RhSiTi [P63/mmc, No. 194] by PBEsol → lowest optical phonon frequency at Γ (imaginary shown as negative) 108.5 cm-1, basal-plane ρ_e-ph at 300 K 41.68 uOhm cm, phonon-limited electrical resistivity ρ_c at 300 K 12.35 uOhm cm, λ 0.638, electronic mean free path at T = 300 K 3.683 nm
Ca3In2O6 [I4/mmm], at 6 GPa by PBEsol → lowest optical phonon frequency at Γ (imaginary shown as negative) -164.6 cm-1, one-third of the trace of the high-frequency dielectric tensor 4.292, long-wavelength refractive index n_∞ averaged over polarisation directions 2.072
NbPt2 [Immm], +1% uniaxial strain along [010] by HSE06 → lowest optical phonon frequency at Γ (imaginary shown as negative) 105.6 cm-1
O4Ru [C2/c, No. 15], under an applied pressure of 3 GPa by HSE06+D3 → lowest optical phonon frequency at Γ (imaginary shown as negative) 59.61 cm-1
Sr2NbO4 [I4/mmm] by HSE06 → lowest optical phonon frequency at Γ (imaginary shown as negative) 90.00 cm-1
AlCa2GeP [P21/m, No. 11] by PET-OMAD-S (machine-learned potential) → lowest optical phonon frequency at Γ (imaginary shown as negative) 75.70 cm-1, directionally averaged lattice thermal conductivity κ_L at 300 K 1.939 W/m·K, κ_l,avg (300 K, no isotope scattering) 1.953 W/m·K
HNSr2 [P-3m1, No. 164], with the lattice vectors of Ba2NH by PBEsol → lowest optical phonon frequency at Γ (imaginary shown as negative) 96.02 cm-1
Cd2GaNaO4 [I-42m, No. 121], with the lattice vectors of AgCd2GaO4 by PBEsol → lowest optical phonon frequency at Γ (imaginary shown as negative) 93.06 cm-1
AlCu2Mg8Zn [P422, No. 89], -1% [001] uniaxial strain by r²SCAN → lowest optical phonon frequency at Γ (imaginary shown as negative) 101.7 cm-1
Hf2S2Se4Zr [C2/m, No. 12], biaxial ε_∥ = -2%, (001) plane by HSE06+D3(BJ) → lowest optical phonon frequency at Γ (imaginary shown as negative) 60.08 cm-1
NbSe2H [R3m] by rev-vdW-DF2 → lowest optical phonon frequency at Γ (imaginary shown as negative) 149.9 cm-1
HgLi2Se2SiTe2 [Fmm2, No. 42], [010]–[100] shear strain: +1.2% by PBEsol → lowest optical phonon frequency at Γ (imaginary shown as negative) 25.11 cm-1
ordered Cd0.2Zn0.8Se [R3m, No. 160], biaxial ε_∥ = -2.25%, (0001) plane by PBEsol → lowest optical phonon frequency at Γ (imaginary shown as negative) 29.30 cm-1
C2TiV [R-3m, No. 166] by r²SCAN → lowest optical phonon frequency at Γ (imaginary shown as negative) 218.8 cm-1, basal-plane ρ_e-ph at 300 K 29.83 uOhm cm, phonon-limited electrical resistivity ρ_c at 300 K 25.78 uOhm cm, λ 0.580, electronic mean free path at T = 300 K 3.964 nm
ordered Zn0.5Hg0.5S [Pmn21, No. 31], biaxial ε_∥ = -0.75%, (001) plane by Stillinger-Weber (force field) → lowest optical phonon frequency at Γ (imaginary shown as negative) 25.58 cm-1
AgAlSiS4 [I-4], +1% biaxial strain in the (001) plane, other dimensions held by r²SCAN → lowest optical phonon frequency at Γ (imaginary shown as negative) 64.51 cm-1, one-third of the trace of the high-frequency dielectric tensor 4.885, long-wavelength refractive index n_∞ averaged over polarisation directions 2.210, double refraction (n_e − n_o) -0.017
GaInLu3N5 [Imm2, No. 44] by PET-OMat-S+D3(BJ) (machine-learned potential) → lowest optical phonon frequency at Γ (imaginary shown as negative) -134.3 cm-1
CoNi3Ga4Ge4 [I-42m], -3.6% uniaxial strain along [110] by r²SCAN → lowest optical phonon frequency at Γ (imaginary shown as negative) 90.00 cm-1
AgP2 [P21/c, No. 14] by r²SCAN → lowest optical phonon frequency at Γ (imaginary shown as negative) 53.08 cm-1, directionally averaged lattice thermal conductivity κ_L at 300 K 1.259 W/m·K, κ_l,avg (300 K, no isotope scattering) 1.260 W/m·K [measured: thermal conductivity 1.2 W/(m K) (polycrystal, 295 K, less the electrons' part, lattice part of the measured thermal conductivity)]
Ag2Rh3Zn [P4/mmm, No. 123], with the lattice vectors of Ag2Cu3Zn by PET-OMat-S (machine-learned potential) → lowest optical phonon frequency at Γ (imaginary shown as negative) 97.80 cm-1
CsKNb2O6 [R3m] by MACE-MPA-0 (machine-learned potential) → lowest optical phonon frequency at Γ (imaginary shown as negative) 129.7 cm-1
Br6CsLi4Rb [C2/m, No. 12] by r²SCAN → lowest optical phonon frequency at Γ (imaginary shown as negative) -41.57 cm-1, one-third of the trace of the high-frequency dielectric tensor 2.804, long-wavelength refractive index n_∞ averaged over polarisation directions 1.675
Ge2Ru [Pnnm, No. 58], with the lattice vectors of PtGe2 by r²SCAN → lowest optical phonon frequency at Γ (imaginary shown as negative) 53.17 cm-1
AlCTa2 MAX phase, biaxial ε_∥ = +1.2%, (10-10) plane by PET-OMAD-S (machine-learned potential) → lowest optical phonon frequency at Γ (imaginary shown as negative) 57.24 cm-1
AlLuZn [Imma, No. 74] by PET-OMAD-S (machine-learned potential) → lowest optical phonon frequency at Γ (imaginary shown as negative) 94.65 cm-1
ordered Hg0.25Zn0.75Te [P-43m, No. 215] by LDA → lowest optical phonon frequency at Γ (imaginary shown as negative) 32.79 cm-1
SZn [P3m1, No. 156], biaxial ε_∥ = -0.5%, (10-10) plane by Stillinger-Weber (force field) → lowest optical phonon frequency at Γ (imaginary shown as negative) 30.54 cm-1
FrN2Nb [Fd-3m, No. 227] by PBEsol → lowest optical phonon frequency at Γ (imaginary shown as negative) -92.38 cm-1
Cu4Si [I4/m, No. 87], +2.25% [001] uniaxial strain by PBEsol → lowest optical phonon frequency at Γ (imaginary shown as negative) 132.7 cm-1
Be2S2Te3Zn3 [R3m, No. 160] by PET-OMat-S (machine-learned potential) → lowest optical phonon frequency at Γ (imaginary shown as negative) 34.07 cm-1
Mg3Zr2 [R-3m, No. 166] by PBEsol → lowest optical phonon frequency at Γ (imaginary shown as negative) 63.99 cm-1
MoPt2-type Pt2W, biaxial ε_∥ = +3%, (001) plane by HSE06 → lowest optical phonon frequency at Γ (imaginary shown as negative) 93.46 cm-1